Calculated properties

With PET-OMAD-S (machine-learned potential), we obtain for ordered ZnS0.25Se0.75 in P4/mmm, #123 a volume of 17.7 Å³ per atom. Measurements on LiBr (Fm-3m) find a volume of 20.81 Å³/atom (diffraction). Calculations on wurtzite lithium bromide with GGA-PBEsol yield a volume of 24.5 Å³ per atom. With GGA-PBE, we obtain for RuCo2PdSi8 in P4/mmm, #123 (P = 4 GPa) a volume of 13.8 Å³ per atom. Calculations on Pb3CdS4 in R-3m with PET-MAD-S 1.6 (machine-learned potential) yield an incompressibility of 61 GPa. With PET-MAD-S 1.6+D3(BJ) (machine-learned potential), we obtain for ordered Mg0.5Zn0.5HF in Cmmm, #65 (remark: without LO-TO splitting) a maximum zone-center phonon frequency (no LO-TO splitting) of 1476 cm⁻¹. Calculations on HfZr2SiO8 in C222, #21 with GGA-PBE (remark: doubtful: it includes the strain energy of another functional's geometry) yield an E_form of -3.17 eV atom⁻¹. Calculations on ordered Ga0.75In0.25N in P3m1, #156 with GGA-PBEsol yield a volume of 12.4 Å³ per atom. With GW (G0W0@PBE), we obtain for ordered In0.5Al1.5O3 in R-3, #148 a theoretical min. direct gap of 6.115 eV. Calculations on PtP2SnSe6 in C2, #5 (+1% uniaxial deformation along [001]) with rev-vdW-DF2 yield a m_h* (harmonic average over directions) of 2.154 m0, a strain energy of 0.160 meV/atom and a uniaxial normal stress (compression negative) of 0.238 GPa. Calculations on VSnSe2S2 in P3m1, #156 (-4.5% uniaxial deformation along [1-100]) with PBE+D3(BJ) yield a net magnetic moment μ of 0.18 Bohr magnetons per atom. Calculations on ordered Ba0.5Sr0.5ZrO3 in Amm2, #38 (-0.5% uniaxial deformation along [001]) with GGA-PBEsol yield a volume of 14.4 Å³ per atom. In experiments on CoGeO3 (C2/c), the volume is 11.11 Å³/atom (diffraction). Calculations on monoclinic cobalt metagermanate (spin polarisation off) with r²SCAN yield a volume of 10.3 Å³ per atom.